{"compound": "ScGaAl2N4", "space_group": "Cmmm", "system": "-0.75% uniaxial strain along [100]", "method": "DFT-HSE06", "calculated Eg^dir [eV]": 3.614, "energy difference ΔE with respect to the unstrained lattice [meV per atom]": 0.691, "uniaxial stress (tension positive) [GPa]": -3.200}
{"compound": "SrZrSi2O7", "space_group": "C2", "method": "DFT-HSE06", "calculated Eg [eV]": 6.50}
{"compound": "cadmium germanium phosphide chalcopyrite", "measured": "volume 22.15 Å³/atom (diffraction)", "method": "HISS", "V/N [Å³ per atom]": 22.1}
{"compound": "CsKLi2Se2", "space_group": "P4mm", "method": "TASK", "effective mass of electrons [m_e]": 0.37}
{"compound": "Mn3Mo", "space_group": "Immm", "system": "-2.4% biaxial strain parallel to (001), zero out-of-plane strain", "method": "PBEsol+SOC", "average DOS within approximately ±0.2 eV of the Fermi level [states/eV per atom]": 1.442, "maximum site-projected spin moment [μ_B]": 1.344, "largest absolute orbital contribution to an atom's magnetic moment [μ_B]": 0.007}
{"compound": "Ge2SnS2Te", "space_group": "P3m1", "method": "DFT-PBEsol", "remark": "doubtful: it relaxed to a cell whose proportions differ from the given one's by over 8%", "V/N [Å³ per atom]": 23.0}
{"compound": "ZrNbAs", "space_group": "I4/mmm", "system": "+0.8% biaxial strain parallel to (001)", "method": "PET-OMAD-S (machine-learned potential)", "energy difference ΔE with respect to the unstrained lattice [meV per atom]": 1.806, "average in-plane stress (tensile positive) [GPa]": 1.974}
{"compound": "NaLi3Cl3Br", "space_group": "Pm-3m", "method": "DFT-r2SCAN", "frequency of the highest optical mode at Γ in the computed cell [cm^-1]": 254.9, "formation energy referenced to the Pm-3m phases of Li4Cl3Br and Na4Cl3Br [meV per atom]": 15.67}
{"compound": "TiZr2", "space_group": "P6/mmm", "method": "DFT-PBEsol", "V/N [Å³ per atom]": 20.0}
{"compound": "BaYCuSe3", "space_group": "Cmcm", "method": "DFT-HSE06", "V/N [Å³ per atom]": 26.0}
{"compound": "cesium hexachlorotitanate", "space_group": "P-3m1", "measured": "Cs2TiCl6 (Fm-3m): optical gap 2.54 eV (film, optical absorption onset)", "method": "DFT-HSE06", "calculated Eg [eV]": 3.54}
{"compound": "Ag2Au3Sn", "space_group": "P1", "method": "r2SCAN+SOC", "V/N [Å³ per atom]": 18.2}
{"compound": "Nb5Cr", "space_group": "Cmmm", "system": "-2.4% biaxial strain in the (010) plane", "method": "DFT-r2SCAN", "lowest optical-branch frequency at the BZ center (negative for an imaginary mode) [cm^-1]": 117.1}
{"compound": "Y2Ga2AlAs5", "space_group": "R3m", "method": "vdW-DF", "remark": "doubtful: it includes the strain energy of another functional's geometry", "enthalpy of formation [eV atom⁻¹]": -0.61}
{"compound": "CaNiGeSi2", "space_group": "I4mm", "method": "PET-OMat-S (machine-learned potential)", "remark": "without LO-TO splitting", "top zone-centre optical mode [cm^-1]": 341}
{"compound": "La2AlNiO6", "space_group": "C2/m", "method": "DFT-PBEsol", "magnetic moment [μB/atom]": 0.10}
{"compound": "Zn2SSe", "space_group": "I-42d", "system": "+1% biaxial strain parallel to (110)", "method": "Stillinger-Weber (force field)", "V/N [Å³ per atom]": 21.7}
{"compound": "LaAlF6", "space_group": "Fm-3m", "method": "DFT-HSE06", "enthalpy of formation [eV atom⁻¹]": -4.01}
{"compound": "NaGaS2", "space_group": "P-3m1", "method": "DFT-HSE06", "calculated Eg [eV]": 2.57}
{"compound": "Sc3Pt2Al", "space_group": "Immm", "system": "-1% biaxial strain parallel to (001)", "method": "DFT-HSE06", "calculated Eg [eV]": 0.00}
{"compound": "Tl3TeBr", "space_group": "C2/m", "system": "-3% biaxial strain in the (100) plane", "method": "DFT-r2SCAN", "lowest optical-branch frequency at the BZ center (negative for an imaginary mode) [cm^-1]": 14.68}
{"compound": "La4PdPtSi6", "space_group": "C2", "method": "DFT-HSE06", "V/N [Å³ per atom]": 21.6}
{"compound": "NaLiAg2HfS4", "space_group": "P-42m", "system": "+2% biaxial strain in the (001) plane", "method": "DFT-PBEsol", "V/N [Å³ per atom]": 24.7}
{"compound": "Mg2Zn3SSe4", "space_group": "Cm", "method": "DFT-PBEsol", "θD from the mean sound velocity [K]": 267.9}
{"compound": "Be2RuH6", "space_group": "Fm-3m", "method": "PBEsol+DMFT", "max. long-lived d moment (PM state) [μ_B]": 0.020, "maximum equal-time d-shell moment [μ_B]": 1.254}
{"compound": "In2Sn", "space_group": "C2/m", "method": "DFT-r2SCAN", "lowest optical-branch frequency at the BZ center (negative for an imaginary mode) [cm^-1]": 23.22}
{"compound": "Ta2Ru2CN3", "space_group": "Pmm2", "method": "DFT-PBEsol", "V/N [Å³ per atom]": 10.1}
{"compound": "chalcopyrite zinc germanium phosphide", "system": "-0.5% biaxial strain parallel to (110)", "measured": "unstrained ZnGeP2 (I-42d): highest zone-centre phonon 399 cm⁻¹ (optical phonon spectroscopy)", "method": "SevenNet-0 (machine-learned potential)", "remark": "without LO-TO splitting", "top zone-centre optical mode [cm^-1]": 309}
{"compound": "La3SnO", "space_group": "Imm2", "method": "SG4", "average DOS within approximately ±0.2 eV of the Fermi level [states/eV per atom]": 0.832}
{"compound": "V4Co4SiGe3", "space_group": "P-43m", "system": "at 8 gigapascals", "method": "r2SCAN+rVV10", "calculated Eg [eV]": 0.86}
{"compound": "TiHf2Ge6", "space_group": "C222", "method": "SevenNet-0 (machine-learned potential)", "K0 [GPa]": 102}
{"compound": "Ga2S2Se", "space_group": "Imm2", "method": "mTASK", "calculated Eg [eV]": 2.20}